hexagonal ordered W0.5Mo0.5Te2 (P-6m2)
functional: optB86b-vdW
E_f: -0.15 eV atom⁻¹

monoclinic Zn2Te3O8 (C2/c)
functional: DD-r2SCANH with spin-orbit coupling
smallest vertical gap relative to the band gap Eg, both from DD-r2SCANH: 0.08 eV

inverse perovskite potassium auride oxide
functional: r2SCAN+rVV10
maximum Brillouin figure of merit n⁷p²/(ρv): 25.9 10⁻⁹ m² s/kg
pressure coefficient of the mean refractive index: 17.22 10⁻³ per GPa
maximum stress-optic constant C: 65 per TPa
maximum M2 (longitudinal acoustic mode): 53.63 10⁻¹⁵ s³/kg

monoclinic Na2Sr2PbO5 (C2/m)
functional: a learned potential, Reuss's bound at 300 K, on a structure that the potential relaxed and DFT didn't
bulk modulus in the Reuss approximation at 300 K computed with a machine-learned force field: 65.6 GPa

trigonal MgNH (magnesium imide) (P3m1)
functional: r2SCAN
theoretical density: 2.34 g/cm³
cohesive energy: 3.48 eV atom⁻¹

Pb2SnF6 (Cmcm)
functional: HSE06
calculated direct gap Eg^dir: 4.63 eV
calculated SOC-corrected band gap: 4.24 eV

trigonal CsSn2 (P-3m1)
functional: the learned potential PET-MAD, at its own relaxed structure and not DFT's
volume after relaxation with a machine learning potential: 42.15 Å^3/atom
MLIP formation energy (MLIP-relaxed structures): -0.293 eV atom⁻¹
ML-potential decomposition energy (negative if stable, all structures relaxed with the same potential): 43 meV/atom

Na2SnSe3 (Cmc21)
functional: r2SCAN+rVV10
volume per atom: 30.4 Å^3/atom

hexagonal K2Ba (P63/mmc)
functional: r2SCAN
theoretical density: 1.66 g/cm³
cohesive energy: 1.14 eV atom⁻¹
electronic density of states at the Fermi level N(EF): 0.933 per eV per atom

trigonal RbNa2Nb3O9 (P3c1)
functional: r2SCAN+rVV10, at 0 K, by one route
spontaneous polarisation: 50.9 μC/cm2

trigonal BaCa2Bi2 (P-3m1)
functional: r2SCAN+rVV10
theoretical density: 5.26 g/cm³
energy relative to competing phases: -28 meV/atom
cohesive energy: 3.48 eV atom⁻¹

tetragonal RaBeBr4 (I41/a)
functional: r2SCAN+rVV10
theoretical density: 4.92 g/cm³
energy relative to competing phases: 31 meV/atom
cohesive energy: 3.71 eV atom⁻¹

orthorhombic AlSnO(BO3) (Pnma)
functional: HSE06
calculated VBM–CBM gap: 3.44 eV
expt.: band gap 3.73 eV (powder, UV/Vis diffuse reflectance)

CsRbPb2F6 (R3)
functional: HSE06
calculated direct gap Eg^dir: 5.20 eV

cubic SrMgHg2 (Fm-3m)
functional: r2SCAN
solar absorptance of a flat surface: 20 %
localised surface plasmon Q factor (−ε1/ε2) for 633 nm light: 2.51
reflectance (633 nm): 84 %
light transmittance τv of a layer of thickness 10 nm under daylight illumination: 51 %
absolute reflectance anisotropy between polarizations at 633 nm: 0 points

monoclinic NaS2O3 (C2)
functional: r2SCAN+rVV10
volume per atom: 16.1 Å^3/atom